DFT results

1. NbS$_{2}$ (P4$_{2}$/mnm): LDA heat of formation -1.17 eV per atom; vs experiment: NbS2 (phase not stated): formation enthalpy -356 kJ/mol, or -1.23 eV/atom (298.15 K)
2. beta-Si$_{3}$N$_{4}$, P63 before optimization: r2SCAN+D4 (remark: doubtful: it includes the strain energy of another functional's geometry) heat of formation -1.39 eV per atom; vs experiment: formation enthalpy -1.226 eV/atom (powder, 298.15 K, fluorine combustion calorimetry)
3. CoNi (Imma): PBEsol heat of formation 0.01 eV per atom
4. In$_{3}$GaAlSb$_{5}$ (R3m): r2SCAN heat of formation -0.22 eV per atom
5. LiNbO$_{3}$ (Pnma): PBEsol heat of formation -2.65 eV per atom; vs experiment: LiNbO3 (rhombohedral, R3c): formation enthalpy -1342 kJ/mol (powder, 298 K, oxide melt solution calorimetry with thermochemical cycle)
6. GeHf$_{2}$C$_{2}$Sn (P3m1): LDA heat of formation 0.14 eV per atom
7. AlBNP (R3m): PET-MAD-S 1.6 (machine-learned potential) heat of formation -0.46 eV per atom
8. TiZrO$_{4}$ (P$\bar{4}$m2): vdW-DF-cx heat of formation -3.41 eV per atom; vs experiment: TiZrO4 (Pbcn): formation enthalpy -2024.1 kJ/mol (298 K)
9. GeSi$_{2}$N$_{4}$ (Cc): MACE-MPA-0 (machine-learned potential) heat of formation -0.69 eV per atom
10. WMoSe$_{2}$Te$_{2}$ (P3m1): rev-vdW-DF2 heat of formation -0.36 eV per atom
11. PbSiSb$_{2}$ (R3m): PET-OMAD-S (machine-learned potential) (remark: doubtful: it includes the strain energy of another functional's geometry) heat of formation 0.26 eV per atom
12. Si$_{5}$GeP$_{8}$ (Pm): PET-OMat-S (machine-learned potential) heat of formation 0.02 eV per atom
13. pilsenite (Bi$_{4}$Te$_{3}$): PBEsol heat of formation -0.16 eV per atom
14. SnSeO5 (Pnma): PBEsol (remark: doubtful: it includes the strain energy of another functional's geometry) heat of formation -0.91 eV per atom
15. Y$_{2}$OTe$_{2}$ (P$\bar{6}$m2): MACE-MPA-0 (machine-learned potential) heat of formation -1.90 eV per atom
16. MnHfSi (P6$_{3}$/mmc): PBE (remark: doubtful: it includes the strain energy of another functional's geometry) heat of formation -0.39 eV per atom
17. Hf$_{3}$ZrS$_{6}$Se$_{2}$ (Pm): PET-MAD-S 1.6+D3(BJ) (machine-learned potential) heat of formation -1.81 eV per atom
18. h-MgO (P63/mmc): MACE-MPA-0 (machine-learned potential) heat of formation -2.79 eV per atom; vs experiment: MgO (Fm-3m): formation enthalpy -601.7 kJ/mol, or -3.118 eV/atom (298 K, Kubaschewski thermochemical tables)
19. K$_{2}$CdZnP$_{2}$ (P$\bar{6}$m2): PBEsol heat of formation -0.37 eV per atom
20. MoN (P63/mmc): PBE heat of formation -0.64 eV per atom; vs experiment: MoN (phase not stated): formation enthalpy -70 kJ/mol
21. Zr$_{4}$Nb$_{2}$C$_{3}$N$_{3}$ (P3m1): WC (remark: doubtful: it includes the strain energy of another functional's geometry) heat of formation -1.44 eV per atom
22. Y$_{6}$GaAlC$_{2}$ (P4/mmm): PET-OMat-S (machine-learned potential) heat of formation -0.49 eV per atom
23. MoCrN (P4/nmm): rSCAN (remark: doubtful: it includes the strain energy of another functional's geometry) heat of formation -0.28 eV per atom
24. KYCrO3 (Imm2): PBE (remark: not the ground state; doubtful: it includes the strain energy of another functional's geometry) heat of formation -2.11 eV per atom